Computed values

In<sub>2</sub>Ga<sub>2</sub>P<sub>3</sub>As (Pmm2), +2% uniaxial strain along [100] by PBE+D3 -> computed band gap 0.66 eV
PtAl7 (Pmmm) by MACE-MPA-0 (machine-learned potential) -> G<sub>VRH</sub> 27.64 GPa, VRH-averaged elastic modulus E 76.10 GPa
ordered Ta<sub>1.5</sub>Nb<sub>0.5</sub>O<sub>5</sub> (Pm) by PBE -> hole conductivity effective mass (directional harmonic mean) 4.828 m₀
AuCu3-type YSn3 (Pm-3m) by PBE -> average electron speed at the Fermi level 6.908 10⁵ m/s, G<sub>VRH</sub> 14.68 GPa, VRH-averaged elastic modulus E 40.31 GPa, single-crystal elastic constant C11 62.01 GPa, single-crystal elastic constant C12 48.34 GPa, single-crystal elastic constant C44 24.33 GPa
cubic perovskite KZnF3 (Pm-3m) by PBEsol+D3(BJ) (remark: without LO-TO splitting) -> maximum zone-center phonon frequency (no LO-TO splitting) 443 1/cm; vs measured: highest zone-centre phonon = 408.1 cm⁻¹ (single crystal, infrared reflectivity at room temperature)
MoMnO4 (Cmmm), at 5 GPa by LDA -> N(E) within ~0.2 eV of E<sub>F</sub> 0.507 states/eV per atom, spin polarisation near the Fermi level -42.43 %, largest local spin magnetic moment μ<sub>spin</sub> 1.954 μ_B
cubic ReO<sub>3</sub> by PBE (remark: doubtful) -> calculated density 7.123 g/cm3, mean nearest-neighbour distance 1.897 Å, average distance from the Re site to its 6 nearest neighbors 1.897 Å; vs measured: density = 7.38 g/cm³ (D0_9)
ordered CdSe<sub>0.5</sub>Te<sub>0.5</sub> (P3m1), -0.8% biaxial strain in the (0001) plane by bond-order (force field) -> strain-induced change in total energy 0.645 meV/atom, average in-plane normal stress (+ tensile, − compressive) -0.534 GPa
ZrPI, nanosheet by PBEsol -> computed min. direct gap 1.827 eV
Ba<sub>2</sub>YBiO<sub>6</sub> (P4/mmm) by MACE-MPA-0+D3(BJ) (machine-learned potential) -> lowest optical phonon frequency at Γ (imaginary shown as negative) -103.5 1/cm
Co<sub>4</sub>B<sub>3</sub> (C2/c), -0.5% uniaxial strain along [001] by PBE -> mean atomic volume 8.3 Å3/atom
LiNbS<sub>3</sub> (R3c) by r²SCAN -> mean atomic volume 19.5 Å3/atom
HfGe (F-43m), on the lattice of PbGe by PBE (remark: without LO-TO splitting) -> maximum zone-center phonon frequency (no LO-TO splitting) 155 1/cm
KYZr<sub>2</sub>O<sub>6</sub> (Amm2) by LAK -> average electron effective mass 1.30 m₀
K<sub>2</sub>SeBr<sub>6</sub> (Fm-3m), at 2 GPa by MACE-MPA-0 (machine-learned potential) (remark: without LO-TO splitting) -> maximum zone-center phonon frequency (no LO-TO splitting) 211 1/cm
TiTaSe<sub>4</sub> (P-3m1) by LDA (VWN) -> N(E) within ~0.2 eV of E<sub>F</sub> 0.478 states/eV per atom